Calculations on Cu3Hg2Ga3Ge4Te16 (P-4) (temperature: 600, bands: hse06, carriers: electrons, doping: 19) with perturbation theory (r²SCAN) yield an electronic permittivity, as AMSET was given it of 12.5.
With HSE, we obtain for monoclinic BaS2 (C2/c, No. 15) a calculated band gap of 2.72 eV. Experimentally, BaS2 (C2/c) has a band gap of 2.72 eV (nanostructure, diffuse reflectance).
With r²SCAN, we obtain for cubic Sr2HgGe(111) (Fm-3m, No. 225) a surface energy of 0.58 J/m2.
Calculations on CaHgTi2O6 (Pmc21) with Meep, on r²SCAN with the gap of HSE06 yield an efficiency of a flat lens's zone at 633 nm of 52 %.
With r²SCAN+rVV10, we obtain for trigonal In2Sn(10-11) (P-3m1, No. 164) a work function of 4.14 eV.
With r²SCAN, we obtain for tetragonal ZnSb2 (P43212, No. 96) an energy of formation of 0.00 eV/atom.
With r²SCAN+rVV10, we obtain for orthorhombic CsAgCuVTe4 (Pna21, No. 33) a volume of 32.2 Å³/atom.
With r²SCAN, we obtain for rhombohedral Hf2IrAl3(01-15) (R-3m, No. 166) a surface energy of 2.14 J/m2.